At the r²SCAN+U level, Co1 O6 Si2 Zn1 in #146 shows a volumetric mass density of 2.90 g/cm3 and a signed distance to the hull of all other phases (positive above) of 106 meV atom⁻¹.
At the an optimally tuned hybrid (PBE-based) level, Cu1 O1 Se1 Y1 in #166 shows a tuned short-range exact-exchange mixing parameter of 31.1 % and a spread Ω of the Wannier function used in the optimal tuning of 2.45 Å².
At the PET-OMat, in a cluster expansion on structures that the potential relaxed and DFT didn't level, Ca1 Ge3 Ni1 Tm1 in #65 (pair: Ca Tm) shows an E<sub>ord</sub> (MLIP-CE) of 3 meV atom⁻¹.
According to r²SCAN, Lu1 O4 Sb1 in #36 has an incompressibility of 142 GPa.
At the HSE level, KVO<sub>3</sub> (potassium metavanadate) in #12 shows a calculated minimum direct band gap of 4.69 eV. When KVO3 (Pbcm) is measured, the band gap is 3.1 eV (powder, 295 K, diffuse reflectance).
At the GGA-PBE level, TaRe5B2 in Amm2 (no spin) shows an E<sub>f</sub> of -0.29 eV per atom.
According to r²SCAN, Rh2 Si1 in #62 has a calculated bandgap energy of 0.00 eV.
At the r²SCAN level, Ca2 Ga1 Ir3 in #166 shows a magnetic moment per atom of 0.00 μ_B/atom.
At the GGA-PBE level, NaCu3TiS4 in P-43m shows a cell volume per atom of 20.1 Å³/atom.
According to r²SCAN+rVV10, Mo1 P3 Si1 Ta3 in #25 has a magnetic moment per atom of 0.00 μ_B/atom.
According to GGA-PBE, Pa3USb5 in P63/mcm has a max. atomic moment of 2.37 Bohr magnetons, a magnetisation μ<sub>0M</sub> of 0.32 T, a magnitude of the spin polarisation of the Fermi-level density of states of 49 % and an energy of the lowest non-ferromagnetic order relative to the ferromagnetic state of 11 meV per magnetic atom.
At the r²SCAN level, F6 Li3 Sc1 in #5 shows a calculated bandgap energy of 7.54 eV.
At the r²SCAN+U+rVV10 level, Cl4 Cr2 Cs1 F3 in #141 shows a max. atomic moment of 2.31 Bohr magnetons, a magnetisation μ<sub>0M</sub> of 0.00 T and an energy of the lowest non-ferromagnetic order relative to the ferromagnetic state of -10 meV per magnetic atom.
At the GGA-PBE level, Fe<sub>2</sub>O<sub>3</sub> (ferric oxide) in #44 shows a max. atomic moment of 3.09 Bohr magnetons, a magnetisation μ<sub>0M</sub> of 0.00 T and an energy of the lowest non-ferromagnetic order relative to the ferromagnetic state of -696 meV per magnetic atom. Measurements on Fe2O3 (maghemite (γ)) find a saturation magnetisation of 0.54 T (298 K). Measurements on Fe2O3 (α, corundum, R-3c) find an ordered moment of 5 μB (for Fe, approximate, neutron diffraction).
At the r²SCAN level, O8 Os2 P1 Tl1 in #5 shows an energy of the lowest non-ferromagnetic order relative to the ferromagnetic state of -132.9 meV per magnetic atom.
According to r²SCAN, Be4 C3 W1 in #194 has an E<sub>f</sub> of -0.24 eV per atom.
At the r²SCAN+rVV10 level, B4 H16 Pa1 in #121 shows a cell volume per atom of 7.0 Å³/atom.
At the optB86b-vdW level, Bi1 Br1 Ca1 O2 in #63 shows a calculated minimum direct band gap of 3.68 eV.
According to r²SCAN, Ba2 Cr1 O6 Ru1 in #166 has a calculated minimum direct band gap of 0.70 eV.
According to r²SCAN, Ne1 S4 V2 in #12 (remark: the magnetic order is undecided) has a magnetic moment per atom of 0.29 μ_B/atom.
At the GGA-PBE level, Li2Ca5Ag in I4/mcm shows an E<sub>f</sub> of -0.06 eV per atom.
At the r²SCAN+U level, Mn1 O6 Sr2 Te1 in #12 shows an E<sub>f</sub> of -2.42 eV per atom.
At the r²SCAN+U level, CoVO3 in P-1 shows an E<sub>f</sub> of -2.00 eV per atom.
According to r²SCAN, Al2 H2 Sr1 in #164 has an E<sub>f</sub> of -0.37 eV per atom.